ordered Ba0.5Sr0.5NiZnSiGe (P2, no. 3), (2+2) SL by PET-OMat-S (machine-learned potential) → volume 19.2 Å3/atom
CuNi3Ca2SiGe (P3m1, no. 156), (1+1) SL by PBEsol → ΘD (elastic) 376.9 K
MoNbCN (P-6m2, no. 187), (4+4) SL by PBEsol → volume 10.5 Å3/atom
Ta2GdLaO8 (P2, no. 3), (1+1) SL by HSE06 → maximum site-projected spin moment 6.845 μB
Mn2La (Fd-3m, no. 227) by PBEsol (remark: not the ground state) → enthalpy of formation 0.27 eV atom⁻¹
AgLaPt2Al2 (P-3m1) by r²SCAN+SOC → enthalpy of formation -0.94 eV atom⁻¹
AgInSeS (Pm), 1 + 1 superlattice by PBEsol → N(E) within ~0.4 eV of EF 0.179 states/eV per atom
Pd3Pt2Co2Fe (I4mm, no. 107), (1+1) SL by SOGGA → enthalpy of formation -0.03 eV atom⁻¹
γ′-Co3Ti by LDA → N(E) within ~0.4 eV of EF 1.384 states/eV per atom, maximum site-projected spin moment 0.000 μB
Al2SbAs (Cmmm), 1 + 1 superlattice by PBEsol+D3(BJ) → strong-absorption edge at α = 10 × 10⁴ cm⁻¹ 2.397 eV, optical reflectivity at a wavelength of 589 nm 36.55 %, n at 589 nm 4.049, imaginary part of the refractive index at 589 nm 0.174, n at 193 nm 0.905, imaginary part of the refractive index at 193 nm 2.451
γ′-Co3Ta by PBEsol+DMFT → largest long-lived d-shell local moment in the paramagnetic state 0.216 μB, maximum instantaneous local moment of a d shell 1.439 μB, effective mass enhancement 1.476
AlB2-type zirconium boride by PBEsol → N(E) within ~0.4 eV of EF 0.103 states/eV per atom, Hill shear modulus 243.0 GPa, Hill-averaged Young's modulus 551.0 GPa, C11 586.3 GPa, C12 57.85 GPa, C13 129.3 GPa [experiment: shear modulus 221.2 GPa, Young's modulus 450 GPa (ceramic), C11 567.8 GPa (single crystal, 300 K), C12 56.9 GPa (single crystal, 300 K), C13 120.5 GPa (single crystal, 300 K)]
CrFeIr6 (P4/mmm), 1 + 1 superlattice by LDA (remark: doubtful) → volume 13.1 Å3/atom
In2BiYO6 (P-6m2, no. 187), (2+2) SL by mBJ → calculated band gap Eg 2.35 eV
PtWSe4 (R-3m), 1 + 1 superlattice by rev-vdW-DF2 → volume 21.9 Å3/atom
ordered NbSe0.5S0.5 (Pmm2, no. 25), (3+3) SL by PBEsol → N(E) within ~0.4 eV of EF 0.624 states/eV per atom
SnSe (P21/m) by rev-vdW-DF2 → volume 26.8 Å3/atom [experiment: SnSe (Fm-3m): volume 27.27 Å³/atom (diffraction)]
Al2Ni (Fm-3m, no. 225) by r2SCAN → enthalpy of formation -0.46 eV atom⁻¹
ordered V2In0.5Ga0.5C (P-6m2, no. 187), (3+3) SL by r2SCAN → density 6.828 g/cc, mean nearest-neighbor separation 2.216 Å, unit-cell edge length a 2.968 Å, lattice parameter c 39.43 Å, average distance from Ga to its 12 nearest neighbors 2.829 Å, average distance from In to its 12 nearest neighbors 2.937 Å
Sc6SiGeS4 (Pmmm), 1 + 1 superlattice by PBEsol → enthalpy of formation -1.64 eV atom⁻¹
HfNi2Si2 (I4/mmm) by PBEsol → volume 13.2 Å3/atom
Ni3GaTe2, sheet, two layers, parallel, Te over Te by rVV10 → E_vac − EF 4.44 eV
Sn2Pd5Ag5 (Pmmm, no. 47), (1+1) SL by PBEsol → imaginary part of the refractive index at 193 nm 1.620
UOTe (uranium oxide telluride) (P4/nmm, no. 129) by HSE06 → maximum site-projected spin moment 2.038 μB [experiment: ordered moment 2 μB (PbFCl type, for U)]